DFT results

compound; symmetry; method; remark; result; experimental value
Sr₂SnRuO₆; C2/m, monoclinic; MACE-MPA-0 (machine-learned potential); -; "Voigt–Reuss–Hill shear modulus 46.69 GPa; Young's modulus (Voigt–Reuss–Hill average) 126.1 GPa; ν (Hill average) 0.351; polycrystalline P-wave velocity 5.749 km s⁻¹; aggregate shear-wave velocity V_S 2.756 km s⁻¹; Debye temperature Θ_D from the average sound velocity 389.8 K"; -
Zn₂SnSiO₆; R3, rhombohedral; MACE-MPA-0+D3(BJ) (machine-learned potential); -; "Voigt–Reuss–Hill shear modulus 37.63 GPa; Young's modulus (Voigt–Reuss–Hill average) 104.4 GPa; C11 314.7 GPa; C12 143.0 GPa; C13 77.48 GPa; C33 216.8 GPa"; -
SrAsNO2; P4/mmm; MACE-MPA-0 (machine-learned potential); -; "Voigt–Reuss–Hill shear modulus 103.9 GPa; Young's modulus (Voigt–Reuss–Hill average) 250.3 GPa; maximum zone-centre vibrational frequency of the computational cell 610.5 cm⁻¹; ν (Hill average) 0.204; polycrystalline P-wave velocity 6.932 km s⁻¹; aggregate shear-wave velocity V_S 4.225 km s⁻¹"; -
Co₆Al₂C; P4/mmm, tetragonal; MACE-MPA-0 (machine-learned potential); -; "Voigt–Reuss–Hill shear modulus 87.94 GPa; Young's modulus (Voigt–Reuss–Hill average) 230.3 GPa; C11 343.0 GPa; C12 102.8 GPa; C13 167.3 GPa; C33 254.0 GPa"; -
NaMgGa₂Ge₂; P3m1, trigonal; PET-OMat-S (machine-learned potential); -; "Voigt–Reuss–Hill shear modulus 9.35 GPa; Young's modulus (Voigt–Reuss–Hill average) 26.25 GPa; C11 66.15 GPa; C12 64.08 GPa; C13 26.39 GPa; C33 57.26 GPa"; -
ordered Cd₀.₅Zn₀.₅S; R3m, rhombohedral; DFT (PBEsol); -; "Voigt–Reuss–Hill shear modulus 23.76 GPa; Young's modulus (Voigt–Reuss–Hill average) 63.83 GPa; C11 102.5 GPa; C12 48.79 GPa; C13 46.94 GPa"; -
Co₂AgCu₂; R-3m, rhombohedral; EAM (force field); -; "Voigt–Reuss–Hill shear modulus 36.46 GPa; Young's modulus (Voigt–Reuss–Hill average) 99.96 GPa; C11 189.2 GPa; C12 100.7 GPa; C13 86.49 GPa; C33 237.6 GPa"; -
YSc₆AlN₈; C2/m, monoclinic; PET-OMat-S (machine-learned potential); -; "Voigt–Reuss–Hill shear modulus 138.1 GPa; Young's modulus (Voigt–Reuss–Hill average) 333.2 GPa"; -
SmPd₂Al₂; I4/mmm, tetragonal; SevenNet-0 (machine-learned potential); doubtful: it relaxed to a cell whose proportions differ from the given one's by over 8%; "Voigt–Reuss–Hill shear modulus 33.06 GPa; Young's modulus (Voigt–Reuss–Hill average) 90.58 GPa; C11 149.0 GPa; C12 103.0 GPa; C13 99.36 GPa; C33 144.1 GPa"; -
Hf₂N₂S; P6₃/mmc, hexagonal; PET-OMAD-S (machine-learned potential); -; "Voigt–Reuss–Hill shear modulus 75.96 GPa; Young's modulus (Voigt–Reuss–Hill average) 199.1 GPa; C11 295.1 GPa; C12 164.9 GPa; C13 99.56 GPa; C33 270.2 GPa"; -
Sn₂SiGeO₈; Pmmm, orthorhombic; MACE-MPA-0 (machine-learned potential); -; "Voigt–Reuss–Hill shear modulus 97.47 GPa; Young's modulus (Voigt–Reuss–Hill average) 250.3 GPa; maximum zone-centre vibrational frequency of the computational cell 834.2 cm⁻¹; energy relative to the Imm2 ordering 15.17 meV/atom; ν (Hill average) 0.284; polycrystalline P-wave velocity 7.341 km s⁻¹"; -
cubic SrTiO₃; Pm-3m, cubic; DFT-LDA; -; "Voigt–Reuss–Hill shear modulus 125.2 GPa; Young's modulus (Voigt–Reuss–Hill average) 310.8 GPa; C11 382.1 GPa; C12 109.8 GPa; C44 118.3 GPa"; shear modulus = 117 GPa (perovskite, isotropic aggregate), Young's modulus = 285 GPa, C11 = 311.6 GPa (cubic perovskite, single crystal, 295 K, resonant ultrasound spectroscopy), C12 = 102.5 GPa (single crystal, 293 K, ultrasonic), C44 = 121.5 GPa (cubic, single crystal, 298 K)
RuCoNi; I4mm, tetragonal; MACE-MPA-0 (machine-learned potential); -; "Voigt–Reuss–Hill shear modulus 120.9 GPa; Young's modulus (Voigt–Reuss–Hill average) 308.0 GPa; C11 387.8 GPa; C12 123.4 GPa; C13 170.2 GPa; C33 340.4 GPa"; -
C15 HfZn₂; -; PET-OMat-S (machine-learned potential); -; "Voigt–Reuss–Hill shear modulus 65.03 GPa; Young's modulus (Voigt–Reuss–Hill average) 163.1 GPa; C11 190.2 GPa; C12 70.31 GPa; C44 68.65 GPa; ν (Hill average) 0.254"; -
Sb₂SC; P6₃/mmc, hexagonal; MACE-MPA-0 (machine-learned potential); -; "Voigt–Reuss–Hill shear modulus 40.40 GPa; Young's modulus (Voigt–Reuss–Hill average) 106.3 GPa; C11 118.1 GPa; C12 64.76 GPa; C13 85.51 GPa; C33 200.4 GPa"; -
TiSn₃S₈; R-3m, rhombohedral; MACE-MPA-0 (machine-learned potential); -; "Voigt–Reuss–Hill shear modulus 26.60 GPa; Young's modulus (Voigt–Reuss–Hill average) 67.39 GPa; C11 91.14 GPa; C12 30.48 GPa; C13 25.71 GPa; C33 88.07 GPa"; -
Ti₃Nb₃Al₂C₄; P3m1, trigonal; PET-MAD-S 1.6 (machine-learned potential); -; "Voigt–Reuss–Hill shear modulus 134.0 GPa; Young's modulus (Voigt–Reuss–Hill average) 322.1 GPa; C11 359.8 GPa; C12 94.85 GPa; C13 103.9 GPa; C33 299.6 GPa"; -
Fe₆GaSn; P4/mmm, tetragonal; SevenNet-0 (machine-learned potential); -; "Voigt–Reuss–Hill shear modulus 60.73 GPa; Young's modulus (Voigt–Reuss–Hill average) 161.0 GPa; C11 207.5 GPa; C12 125.4 GPa; C13 129.0 GPa; C33 200.5 GPa"; -
ScTaNi₂Ga₂; Pmc2₁, orthorhombic; MACE-MPA-0 (machine-learned potential); -; "Voigt–Reuss–Hill shear modulus 46.83 GPa; Young's modulus (Voigt–Reuss–Hill average) 126.1 GPa; ν (Hill average) 0.346; polycrystalline P-wave velocity 4.736 km s⁻¹; aggregate shear-wave velocity V_S 2.295 km s⁻¹; Debye temperature Θ_D from the average sound velocity 311.2 K"; -
Hf₂SnSiO₈; Imm2, orthorhombic; MACE-MPA-0 (machine-learned potential); -; "Voigt–Reuss–Hill shear modulus 96.44 GPa; Young's modulus (Voigt–Reuss–Hill average) 248.4 GPa; ν (Hill average) 0.288; polycrystalline P-wave velocity 6.524 km s⁻¹; aggregate shear-wave velocity V_S 3.560 km s⁻¹; Debye temperature Θ_D from the average sound velocity 523.9 K"; -
wurtzite MgTe; -; DFT (PBEsol); -; "Voigt–Reuss–Hill shear modulus 11.13 GPa; Young's modulus (Voigt–Reuss–Hill average) 30.30 GPa; C11 52.51 GPa; C12 31.01 GPa; C13 26.26 GPa"; -
B₂NP; P-6m2, hexagonal; vdW-DF2; -; "Voigt–Reuss–Hill shear modulus 34.42 GPa; Young's modulus (Voigt–Reuss–Hill average) 90.36 GPa; C11 369.4 GPa; C12 209.7 GPa; C13 -6.95 GPa"; -
YScIn₂N₄; Cm, monoclinic; SevenNet-0 (machine-learned potential); -; "Voigt–Reuss–Hill shear modulus 75.66 GPa; Young's modulus (Voigt–Reuss–Hill average) 195.5 GPa; ν (Hill average) 0.292; polycrystalline P-wave velocity 6.229 km s⁻¹; aggregate shear-wave velocity V_S 3.377 km s⁻¹; Debye temperature Θ_D from the average sound velocity 475.6 K"; -
Cu2NiSn; F-43m; PET-OMat-S (machine-learned potential); -; "Voigt–Reuss–Hill shear modulus 27.02 GPa; Young's modulus (Voigt–Reuss–Hill average) 75.74 GPa; C11 133.7 GPa; C12 125.2 GPa; C44 71.04 GPa; ν (Hill average) 0.401"; -